First-principles data

When rock-salt ScSb (Fm-3m) is calculated with PET-OMat-S (machine-learned potential), the average volume per atom is 25.6 Å3/atom. As measured, ScSb (Fm-3m) has a volume of 25.05 Å³/atom (diffraction).
We ran PBE on a (110) film of molybdenum (about 9 Å thick) and found that its density of states N(E) averaged over approximately EF ± 0.2 eV is 0.931 states/eV per atom.
We ran PBEsol on monoclinic SnSi₃CGe₃ (Cm, #8) (remark: without LO-TO splitting) and found that its highest-frequency Γ mode without LO–TO splitting is 745 cm⁻¹.
When neutral Nb(Ta) in orthorhombic ordered Ta₀.₅Nb₀.₅C (Pmma, #51) (32-atom cell) is calculated with PBEsol, the average nearest-neighbor outward relaxation at the defect site is 0.005 Å and the maximum displacement of a host atom from its unrelaxed position is 0.005 Å.
When a sheet of orthorhombic CoCrS₂Br₂ (Pmm2, #25) (2 layers) is calculated with LDA, the magnetic moment per atom is 0.49 Bohr magnetons per atom.
We ran PBEsol on neutral Hᵢ in monoclinic ordered Si₀.₅Ge₀.₅ (Pm, #6) (32-atom cell, Si-rich) and found that its ΔEf is 1.35 eV.
When a rutile titania(001) slab (4.5 Å film) is calculated with HSEsol, the calculated bandgap energy is 2.91 eV. Experiment gives bulk TiO2 (rutile, P42/mnm) a band gap of 3.0 eV.
When orthorhombic titanium vanadium molybdenum silicide TiV₂MoSi₈ (Pmm2, #25) is calculated with PBE, the mass per unit volume is 4.732 g cm⁻³, the avg. NN distance rNN is 2.479 Å, the length of lattice vector a is 3.451 Å, the b-axis lattice constant is 3.548 Å, the c is 13.48 Å and the mean V–neighbor distance (8 nearest neighbors) is 2.550 Å.
When Ge substituting for Al (next to 2 Ag, 6 Al and 4 Cu) in AgCuAl2 (P2/m) (under +2.4% of biaxial strain in the (001) plane (on the ordered crystal's own axes), 25% Ge) is calculated with PBE, the density of states N(E) averaged over approximately EF ± 0.4 eV is 0.341 states/eV per atom.
When a wurtzite-derived magnesium germanium nitride(100) slab (8.3 Å film) is calculated with LDA, the CBM depth below vacuum is 3.73 eV.
We ran PBEsol on rhombohedral Al₂NP (R3m, #160) (remark: doubtful: it includes the strain energy of another functional's geometry) and found that its formation energy per atom is -0.69 eV per atom.
When L12 PdPt₃ is calculated with LDA, the mixing energy relative to Pt and Pd in the Fm3̄m structure is -26.00 meV/atom.
We ran PBE on neutral V(O) (site 4 of 5) in monoclinic hafnium tungsten oxide HfWO₅ (Pm, #6) (28-atom cell, from the pure elements) and found that its ΔEf is 4.34 eV.
We ran HSE06 on tetragonal ordered Mg₀.₅Zn₀.₅O (P4/mmm, #123) and found that its calculated bandgap energy is 3.25 eV. As measured, Mg0.5Zn0.5O (alloy) has a band gap of 4.5 eV (film, metastable solid solution).
When neutral Geᵢ in trigonal Sc₂Ge₂Te₅ (P3̄m1, #164) (36-atom cell, from the pure elements) is calculated with rev-vdW-DF2, the ΔEf is 1.09 eV.
When GaCl2 (Pnna) is calculated with PET-MAD-S 1.6 (machine-learned potential), the average volume per atom is 27.8 Å3/atom. As measured, it has a volume of 27.92 Å³/atom (diffraction).
When an orthorhombic ordered W₀.₆Mo₀.₄(010) slab (Fmmm, #69) (6.7 Å film) is calculated with PBE, the work function Φ is 4.80 eV.
We ran PET-MAD-S 1.6 (machine-learned potential) on a cubic gold germanide AuGe₂(311) slab (Fm3̄m, #225) (7.5 Å film) and found that its surface energy per unit area is 0.70 J/m².
When LiNbO3-type lithium osmate is calculated with PBEsol, the average volume per atom is 9.7 Å3/atom.
When Zn(Al) (site 3 of 4) in monoclinic Al₄BAs₄Sb (Cm, #8) (12.5% Zn) is calculated with PBE+D4, the calculated widest band gap in the vicinity of the Fermi level is 0.239 eV and the calculated HOMO-LUMO gap is 0.000 eV.
We ran r²SCAN+rVV10 on L10 PdNi (P4/mmm) and found that its magnetic moment per atom is 0.60 Bohr magnetons per atom.
When a β-silicon nitride(0001) slab (5.9 Å film) is calculated with LDA, the IP is 6.32 eV.
When tetragonal magnesium tin phosphide Mg₂SnP₂ (P4̄m2, #115) is calculated with r²SCAN, the density of states N(E) averaged over approximately EF ± 0.4 eV is 0.379 states/eV per atom and the largest normal-mode wavenumber at the simulation cell's Brillouin-zone center is 267.5 cm⁻¹.
We ran PBEsol on a tetragonal ordered Mg₀.₂Hg₀.₈Te(100) slab (I4̄m2, #119) (9.2 Å film) and found that its IP is 5.04 eV.
We ran AM05 on an elemental silver(111) slab (14.4 Å film) (remark: doubtful: it includes the strain energy of another functional's geometry) and found that its surface energy per unit area is 0.86 J/m². When Ag (Fm-3m) is measured, the mean surface energy is 1.1 J/m² (at the melting point).
We ran PBE+D3(BJ) on a cubic ordered Mg₀.₇₅Cd₀.₂₅(111) slab (Pm3̄m, #221) (12.7 Å film) and found that its work function Φ is 3.85 eV.
We ran SevenNet-0 (machine-learned potential) on Cd substituting for In in InCu3O2 (R-3m) (1 in 4) and found that its energy of substitution is 0.27 eV.
When YCoO3 (R-3c) is calculated with CHGNet 0.3.0 (machine-learned potential), the stiffness matrix element C11 is 146.7 GPa, the stiffness matrix element C12 is 92.98 GPa, the stiffness matrix element C13 is 45.96 GPa, the stiffness matrix element C33 is 148.3 GPa, the stiffness matrix element C44 is -146.8 GPa and the largest normal-mode wavenumber at the simulation cell's Brillouin-zone center is 460.1 cm⁻¹.
We ran r²SCAN+rVV10 on a rutile-type ruthenium oxide(001) slab (7.7 Å film) and found that its work function Φ is 4.44 eV. Experiment gives RuO2 (P42/mnm) a work function of 4.9 eV.
We ran LDA on a trigonal InGaSbAs(112̄0) slab (P3m1, #156) (6.4 Å film) (remark: doubtful: it includes the strain energy of another functional's geometry) and found that its surface energy per unit area is 0.47 J/m².
We ran WC on a trigonal Pt-Ni-Al compound PtNiAl₃(112̄0) slab (P3m1, #156) (6.2 Å film) and found that its work function Φ is 4.52 eV.
We ran r²SCAN on a delafossite PdCoO₂(101̄0) slab (R3̄m, #166) (4.1 Å film) and found that its density of states N(E) averaged over approximately EF ± 0.2 eV is 0.838 states/eV per atom.